Simulation summary

Formula, Symmetry, Case, Theory, Remark, Result, expt.
fluorite-type LaH2, Fm-3m, -, r2SCAN, -, cohesive energy 3.61 eV atom⁻¹, -
scheelite-type BaWO4, I41/a, -, "HSE06, corrected for spin-orbit coupling", -, ΔHf -2.68 eV atom⁻¹, "formation enthalpy = -402 kcal/mol, or -2.91 eV/atom (298 K)"
CaSnO3, Pnma, -, "PBEsol, at 300 K with vibrations, on the crystal relaxed again in that", -, cell volume per atom 12.5 Å^3/atom, volume = 12.42 Å³/atom (diffraction)
Ni3Sn4, C2/m, -, vdW-DF-cx, -, polycrystalline shear modulus G 53.4 GPa; isotropic Young's modulus 138 GPa; polycrystalline Poisson's ratio ν 0.294; elastic stiffness coefficient c11 197 GPa; elastic stiffness coefficient c12 74.1 GPa; elastic stiffness coefficient c13 69.1 GPa, "shear modulus = 50 GPa (293 K, from Young's modulus and Poisson's ratio measured in compression), Young's modulus = 133.3 GPa (298 K), Poisson's ratio = 0.33 (298 K)"
wurtzite ZnS, P63mc, -, revTPSS, -, bulk modulus K 72 GPa, bulk modulus = 76.4 GPa (single crystal)
orthorhombic CuFe2S3, -, -, r2SCAN+D3, D3 may have made this false, cell volume per atom 18.0 Å^3/atom, volume = 18.65 Å³/atom (diffraction)
theta-CuAl2, I4/mcm, -, "PBEsol, at 300 K with vibrations, on the crystal relaxed again in that", -, cell volume per atom 14.7 Å^3/atom, volume = 14.96 Å³/atom (diffraction)
RuO2, P42/mnm, -, rVV10, without LO-TO splitting, highest optical phonon frequency at Γ 678 cm^-1, "highest zone-centre phonon = 715 cm⁻¹ (rutile, B2g, highest of Raman-active modes only, Raman scattering)"
full-Heusler Mn2VGa, -, -, HSE06, -, a-axis lattice constant 6.224 Å, "a = 5.905 Å (L21, 298 K)"
AgTaO3, R3c, -, SCAN, -, a-axis lattice constant 5.507 Å; lattice constant c 13.744 Å, "a = 5.528, c = 13.716 Å (diffraction)"
Ag3PO4, P-43n, on the r2SCAN structure, CAM-B3LYP, -, calculated band gap Eg 4.99 eV, -
rhodochrosite (MnCO3), R-3c, -, optB86b-vdW, -, bulk modulus K 106 GPa, bulk modulus = 108 GPa (compression equation of state)
rocksalt SnTe, -, -, r2SCAN+D4, "negative for an imaginary frequency, so the structure is unstable in this method", zone-centre transverse optical phonon frequency -37.6 cm^-1, "zone-centre TO phonon = 25.8 cm⁻¹ (rock salt, 4 K)"
alpha-Ta2C, P-3m1, -, MS2, -, ΔHf -0.59 eV atom⁻¹, "formation enthalpy = -48.5 kcal/mol, or -0.701 eV/atom (298 K)"
Bi2O2Se, I4/mmm, -, vdW-DF3-opt2, -, calculated band gap Eg 0.42 eV, -
pyrope garnet Mg3Al2Si3O12, -, -, r2SCAN, -, ΔHf -3.12 eV atom⁻¹, "formation enthalpy = -6290.8 kJ/mol (pyrope, 298 K, calorimetric)"
KPb2Cl5, P21/c, -, optB86b-vdW, it relaxed far from the starting structure, a-axis lattice constant 8.827 Å; b 7.892 Å; lattice constant c 12.455 Å; angle between the a and c axes 90.03 degrees, -
InNbO4, P2/c, -, revTPSS, -, cell volume per atom 12.2 Å^3/atom, volume = 11.96 Å³/atom (diffraction)
Re3B, Cmcm, -, vdW-DF3-opt2, -, a-axis lattice constant 2.894 Å; b 9.373 Å; lattice constant c 7.306 Å, "a = 2.89, b = 9.313, c = 7.258 Å (diffraction, on the paper's own axes)"
KTaO3, Pm-3m, -, revPBE+D3, -, optical permittivity ε_opt 5.34, electronic permittivity = 4.592
chalcopyrite CdSnAs2, I-42d, -, BLYP, -, ΔHf -0.15 eV atom⁻¹, formation enthalpy = -60.7 kJ/mol
Mg2Si, Fm-3m, -, SCAN, -, a-axis lattice constant 6.314 Å, a = 6.338 Å
Pd2MnSn, Fm-3m, -, revPBE, -, a-axis lattice constant 6.470 Å, "a = 6.383 Å (polycrystal, X-ray diffraction)"
YFe3, R-3m, -, BEEF-vdW, -, net magnetization 1.52 μ_B/atom, "saturation moment per atom = 1.33 μB (2 K, SQUID magnetometry)"
cubic perovskite CsCaCl3, Pm-3m, on the r2SCAN+rVV10 structure, PBE0, -, calculated band gap Eg 7.58 eV, -
cubic spinel CdCr2O4, -, -, r2SCAN+D4, -, ΔHf -2.19 eV atom⁻¹, -
β-Ga2O3, C2/m, -, vdW-DF3-opt2, -, cell volume per atom 10.8 Å^3/atom, "volume = 10.44 Å³/atom (273 K, diffraction)"
VAu2, Cmcm, -, "PET-OMat (a learned potential that was trained on PBE), at its own relaxed structure and not DFT's", in space group I4/mmm, ΔHf -0.02 eV atom⁻¹, -
rocksalt RbI, Fm-3m, -, vdW-DF-cx, -, a-axis lattice constant 7.340 Å, a = 7.32 Å (rocksalt)
monoclinic La2Ti2O7, -, -, PBE0, -, a-axis lattice constant 7.739 Å; b 5.554 Å; lattice constant c 13.102 Å; angle between the a and c axes 98.51 degrees, "a = 7.809, b = 5.546, c = 13.014 Å (powder diffraction, on the paper's own axes)"
M'-type YTaO4, -, on the r2SCAN structure, G0W0@r2SCAN, -, calculated lowest direct bandgap 6.74 eV, YTaO4 (C2/c): band gap = 5.0 eV (transmittance)
Heusler Ru2MnSi, -, -, PBE+D3, -, a-axis lattice constant 5.856 Å, "a = 5.887 Å (L21, 298 K)"